Simulation summary

At the HSEsol level, Nd2NiO4 in I4/mmm (remark: not the ground state) shows a calculated band gap of 0.00 eV. At the HSEsol level, ferroelectric TaLiO₃ shows a calculated band gap of 5.17 eV. Experimentally, it has a band gap of 4.5 eV (UV absorption edge). At the DFT (PBE) level, a sheet of HfVS4 (+0.8% uniaxial strain in its plane, at right angles to a shortest lattice vector) shows a calculated band gap of 0.00 eV. At the DFT (PBE) level, Pd₂EuAs₂ in P4/mmm, #123 shows a calculated band gap of 0.00 eV. According to DFT (LDA), Ni₃GeSi₂ in P2₁/m, #11 ((001)-plane biaxial strain: +2%) has a calculated band gap of 0.00 eV. At the DFT (r2SCAN) level, AlGa₂ScO₆ in Cm, #8 shows a calculated band gap of 4.01 eV. According to HSE03, rhombohedral FeBiO₃ (+3% uniaxial deformation along [0001], cell otherwise fixed) (remark: not the ground state) has a calculated band gap of 2.55 eV. At the hybrid DFT (HSE06) level, ZnCdO₂ in P3m1, #156 ((0001)-plane biaxial strain: -2%) shows a calculated band gap of 1.42 eV. At the DFT (LDA) level, Hf₃Si₃N₈ in P6̄, #174 shows a calculated band gap of 2.29 eV. At the DFT (PBEsol) level, Ru₃NiSi₈ in Pm3̄m, #221 shows a calculated band gap of 0.00 eV. At the DFT (LDA) level, AlHgSc₆C₂ in P4/mmm, #123 ((001)-plane biaxial strain: -0.75%) shows a calculated band gap of 0.00 eV. At the GFN1-xTB (tight binding) level, Ag₅FCl₄ in I4/mmm, #139 (+3% biaxial strain parallel to (100), zero out-of-plane strain) shows a calculated band gap of 1.54 eV. At the DFT (PBEsol) level, NiFeO₂ in C2/m, #12 (-0.5% uniaxial strain parallel to [010]) shows a calculated band gap of 0.00 eV. According to MS2, alpha-Ta2C in P-3m1 has a calculated band gap of 0.00 eV. In experiments on it, the band gap is 0 eV (a metal, no gap). According to LAK, Cd2SeTe in R3m (+1% biaxial strain in the (0001) plane) has a calculated band gap of 0.81 eV. At the DFT (LDA) level, NaLiTa2O6 in R32 shows a calculated band gap of 2.92 eV. At the HSEsol level, α-TiNBr in Pmmn, #59 ((001)-plane biaxial strain: -1.5%) shows a calculated band gap of 1.57 eV. According to PBE+D3(BJ), BiCdS₂Br in C2/m, #12 has a calculated band gap of 1.77 eV. According to DFT (PBE), an isolated sheet of MoNbSe₄ (under an in-plane biaxial strain of -0.8%) has a calculated band gap of 0.00 eV. According to hybrid DFT (HSE06), Ge₂InSbTe₅ in Cm, #8 (in the unit cell of Ge₂BiSbTe₅) has a calculated band gap of 0.48 eV. At the PBE+D3(BJ) level, HgZnSeTe in R3m, #160 shows a calculated band gap of 0.00 eV. According to PBE0@PBE, CaCNSb in R3m, #160 (under an applied pressure of 1.5 GPa) has a calculated band gap of 1.28 eV. According to DFT (LDA), Pb₂CdMgO₄ in P4mm, #99 (under an applied pressure of 4 GPa) has a calculated band gap of 0.99 eV. At the HSE06@PBE level, HfGe₂SiO₈ in Pmmm, #47 (+0.5% uniaxial strain parallel to [001]) shows a calculated band gap of 3.45 eV. At the GFN1-xTB (tight binding) level, willemite-II Si₃N₄ in I4̄3d, #220 (+1.5% uniaxial strain parallel to [001]) shows a calculated band gap of 4.54 eV. In experiments on unstrained Si3N4 (amorphous), the band gap is 5.0 eV (stoichiometric). At the DFT (PBEsol) level, HgCdK₂Br₆ in P4/mmm, #123 (under an applied pressure of 4.5 GPa) shows a calculated band gap of 0.00 eV. According to DFT (PBEsol), Hf2AgIn in P4mm has a calculated band gap of 0.00 eV. According to hybrid DFT (HSE06), SnHfO₄ in Cmmm, #65 ((001)-plane biaxial strain: +2%) has a calculated band gap of 3.66 eV. According to hybrid DFT (HSE06), AlTlH₄ in I4/mcm, #140 ((001)-plane biaxial strain: +3%) has a calculated band gap of 0.86 eV. According to PBE+rVV10L, Ge₂SbGaTe₅ in P3m1, #156 ((0001)-plane biaxial strain: +2%) has a calculated band gap of 0.00 eV. According to PBE0, GeTi₂O₆ in C222, #21 has a calculated band gap of 6.06 eV. According to HSE06@PBE, Ge₂Si in I4̄m2, #119 ((001)-plane biaxial strain: +2%) has a calculated band gap of 0.67 eV.